First-principles data

Calculations on orthorhombic KHg2InSe4 (space group I222) with PET-MAD-S 1.6+D3(BJ) (machine-learned potential) yield a Hill-averaged shear modulus G_H of 9.00 GPa, an E_Hill of 23.73 GPa, a ν_H of 0.319, a polycrystalline longitudinal sound velocity of 2.378 km s⁻¹, a S-wave velocity of the polycrystalline material of 1.227 km s⁻¹ and a θ_D^el of 131.3 K. With GGA-PBEsol, we obtain for trigonal Sc2AlN3 (space group P-3m1) a Hill-averaged shear modulus G_H of 156.9 GPa, an E_Hill of 381.9 GPa, an elastic tensor component C11 of 450.1 GPa, an elastic tensor component C12 of 125.3 GPa and an elastic tensor component C13 of 98.17 GPa. Calculations on trigonal RbNaCdF6 (space group P312) with GGA-PBEsol yield a Hill-averaged shear modulus G_H of 7.24 GPa, an E_Hill of 19.35 GPa, an elastic tensor component C11 of 32.49 GPa, an elastic tensor component C12 of 20.16 GPa, an elastic tensor component C13 of 14.27 GPa and an elastic tensor component C33 of 21.66 GPa. Calculations on m-HfO2 (P = 2 GPa) with PET-OMAD-S (machine-learned potential) yield a Hill-averaged shear modulus G_H of 104.2 GPa, an E_Hill of 262.6 GPa, a ν_H of 0.260, a polycrystalline longitudinal sound velocity of 5.547 km s⁻¹, a S-wave velocity of the polycrystalline material of 3.160 km s⁻¹ and a θ_D^el of 467.9 K. In the lab, HfO2 (P21/c) at ambient pressure shows a shear modulus of 109.2 GPa (powder, sonic resonance at room temperature) and a Debye temperature of 484 K (polycrystal, from elastic constants, from sonic-resonance elastic moduli). In the lab, HfO2 (monoclinic, P21/c) at ambient pressure shows a Young's modulus of 246 GPa (ceramic, 298 K). In the lab, HfO2 (phase not stated) at ambient pressure shows a Poisson's ratio of 0.25 (bulk value). Calculations on tetragonal ZrV2B2 (space group I4/mmm) with SevenNet-0 (machine-learned potential) yield a Hill-averaged shear modulus G_H of 56.42 GPa, an E_Hill of 156.7 GPa, an elastic tensor component C11 of 257.9 GPa, an elastic tensor component C12 of 228.1 GPa, an elastic tensor component C13 of 178.4 GPa and an elastic tensor component C33 of 463.6 GPa. Calculations on chalcopyrite CdSnAs2 with r²SCAN yield a Hill-averaged shear modulus G_H of 25.68 GPa, an E_Hill of 66.74 GPa, an elastic tensor component C11 of 77.87 GPa, an elastic tensor component C12 of 44.17 GPa, an elastic tensor component C13 of 44.77 GPa and an elastic tensor component C33 of 75.84 GPa. When it is measured, the Young's modulus is 75.3 GPa. Calculations on rhombohedral Yb6NbO12 (space group R-3) with MACE-MPA-0 (machine-learned potential) yield a Hill-averaged shear modulus G_H of 31.11 GPa, an E_Hill of 82.36 GPa, an elastic tensor component C11 of 142.9 GPa, an elastic tensor component C12 of 71.35 GPa, an elastic tensor component C13 of 44.86 GPa and an elastic tensor component C33 of 107.8 GPa. Calculations on tetragonal CaRuIrSi2 (space group I-4m2) with MACE-MPA-0 (machine-learned potential) yield a Hill-averaged shear modulus G_H of 67.21 GPa, an E_Hill of 169.3 GPa, an elastic tensor component C11 of 228.0 GPa, an elastic tensor component C12 of 96.59 GPa, an elastic tensor component C13 of 62.85 GPa and an elastic tensor component C33 of 172.5 GPa.